Computed values

compound; space group; case; measured; theory; volume [A^3/atom]
monoclinic SrSnSe2; Cm; -; -; r²SCAN; 30.0
trigonal NiAgPd2In2; P3m1; +1% (11-20) biaxial strain; -; HSE; 16.4
monoclinic C2H6Hg; P2_1/c; -; -; rVV10; 10.6
tetragonal CdHgSe2; P-4m2; -; -; GGA-PBEsol; 28.6
cubic InBi; Fm-3m; -; InBi (P4/nmm): volume = 29.88 Å³/atom (diffraction); HSEsol; 29.4
hexagonal PuNi5; P6/mmm; -; volume = 13.62 Å³/atom (diffraction); DFT-LDA; 12.5
C3H9ClSn; P21/m; -; -; r2SCAN+D3(BJ); 11.6
tetragonal Fe3CoNi12; P4/mmm; -; -; r²SCAN; 10.8
RbIBr2; R-3m; +2.4% uniaxial strain along [0001]; -; DFT-LDA; 48.8
Ta4CrMo; Amm2; -; -; GGA-PBEsol; 16.2
monoclinic Hg3Pb2S2Te3; Cm; -; -; r²SCAN; 33.5
triclinic C7H7ClO4; P-1; +1.5% (010) biaxial strain; unstrained C7H7ClO4 (P-1): volume = 10.36 Å³/atom (120 K, diffraction); r2SCAN+D3(BJ); 10.1
tetragonal La2P; I4/mmm; -2.25% (001) biaxial strain; -; DFT-LDA; 25.4
trigonal MgCd3Zn2S6; P3m1; -; -; PET-MAD-S 1.6 (machine-learned potential); 23.0
monoclinic SiGeO4; P2_1; -; -; HSE; 15.4
orthorhombic Pd2B; Pnnm; +0.75% (001) biaxial strain; unstrained Pd2B (Pnnm): volume = 12.47 Å³/atom (diffraction); SevenNet-l3i5 (machine-learned potential); 13.1